Simulation summary

r²SCAN run on AcTe2S (space group Cmcm, orthorhombic) finished: calculated bandgap = 0.00 eV
r²SCAN run on yttrium platinum arsenide YPtAs (space group P6_3/mmc, hexagonal), (0001) slab finished: surface energy σ = 1.42 J/m^2
r²SCAN run on TlBSe3 (space group Cc) finished: mean atomic volume = 25.2 Å³ per atom; vs measured: volume 24.00 Å³/atom (diffraction)
an optimally tuned hybrid with spin-orbit coupling run on gold scandium tungsten oxide AuScW2O8 (space group P2/c, monoclinic) finished: calculated bandgap = 2.10 eV
r2SCANh run on PrSc15Mo8O48 (space group Fmm2) finished: D_calc = 4.60 g/cm3, energy above the lowest-energy combination of other phases = 81 meV per atom
the study of a defect (r2SCAN, against HSE06's band edges) run on pyrite-type GeN2, point defect Pd(Ge) finished: defect formation energy E_f (EF at midgap, most favorable chemical potentials) = 1.59 eV
r2SCANh run on ZrBe8Sn7As12P4 (space group P1) finished: formation energy from the elements = -0.29 eV atom⁻¹
r2SCAN+rVV10 run on Bi23AuTe24Se24 (space group Cm, monoclinic), (010) slab finished: electron work function = 4.60 eV
B3LYP run on gallium aluminum phosphide GaAl26P27 (space group F-43m, cubic) finished: calculated bandgap = 2.99 eV
r²SCAN run on La-Ni-Zn compound La2Ni2Zn (space group Immm, orthorhombic), (011) slab, ISPIN = 1 finished: surface energy σ = 0.82 J/m^2
r²SCAN run on Ti3Si (space group P42/n) finished: max. atomic moment = 0.60 Bohr magnetons, volume magnetization μ0M = 0.00 T, abs(P(EF)) = 0.00 %, energy of the lowest non-ferromagnetic order relative to the ferromagnetic state = -19 meV per magnetic atom
r2SCAN+U run on copper cadmium zinc oxide Cu16Cd7ZnO32 (space group I-4, tetragonal) finished: formation energy from the elements = -0.84 eV atom⁻¹